Calculated properties

MgAl2O4 (Imma) by PET-OMAD-S+D3(BJ) (machine-learned potential) -> volume 9 Å³/atom [experimental value: MgAl2O4 (Fd-3m): volume 9.87 Å³/atom (diffraction)]
TaNbSi3C5 (P3m1) by PET-OMat-S (machine-learned potential) -> volume 12 Å³/atom
TiTeS (Cm) by r²SCAN+D3(BJ) -> volume 24 Å³/atom
metacinnabar (mercury(II) sulfide) by Stillinger-Weber (force field) -> volume 25 Å³/atom [experimental value: volume 25.05 Å³/atom (diffraction)]